Gd2CN2O2 (P-3m1): calculated and measured properties

Lattice constant c: calculated: DFT (PBEsol) 8.167 Å | lab: 8.231 Å (powder X-ray diffraction)
Lattice constant a: calculated: DFT (PBEsol) 3.754 Å | lab: 3.781 Å (powder X-ray diffraction)